Computed values

Crystal & Symmetry & measured & Method & Remark & Formation energy from the elements [eV atom⁻¹] \\
\hline
TiMoC & P3m1 & - & optB88-vdW & - & -0.52 \\
HfPtS$_2$Se$_2$ & P3m1 & - & r2SCAN+rVV10 & - & -1.09 \\
Sr$_2$Ti$_2$Ir$_4$Ga & C2/m & - & DFT-PBE & - & -0.56 \\
InAlN2 & P3m1 & - & MACE-MPA-0 (machine-learned potential) & - & -0.61 \\
Ge$_3$Se$_2$S$_4$ & P$\bar{1}$ & - & PBE+D3(BJ) & - & -0.28 \\
Ba3SnTi2O9 & P4/mmm & - & DFT-PBEsol & - & -2.95 \\
CaSi & P6$_3$/mmc & CaSi (Cmcm): formation enthalpy = -99.2 kJ/mol (give or take 0.023, at 298 K, from vapour pressures by Knudsen effusion) & PBE+D3(BJ) & - & -0.07 \\
rock-salt HfC & Fm$\bar{3}$m & formation enthalpy = -226 kJ/mol, or -1.17 eV/atom (298 K) & DFT-PBE & - & -0.99 \\
SrLaMn4O7 & P21 & - & PBE+U & - & -2.48 \\
AgBePt$_{2}$ & Fm$\bar{3}$m, No. 225 & - & SevenNet-0 (machine-learned potential) & - & -0.11 \\
SnSi5Ge6 & P3m1 & - & SCAN & doubtful: it includes the strain energy of another functional's geometry & 0.08 \\
Ag3NO4 & P-43n & - & SevenNet-l3i5 (machine-learned potential) & - & 0.04 \\
Hf$_4$Ti$_3$N$_7$ & C2/m & - & DFT (LDA) & doubtful: it includes the strain energy of another functional's geometry & -2.15 \\
NaCsTe & P4/nmm & - & DFT (LDA) & - & -0.84 \\
VMoSi$_2$ & Pmmm & - & DFT-PBEsol & - & -0.26 \\
MnCo$_3$PbSi$_3$ & R3 & - & DFT-PBEsol & - & -0.19 \\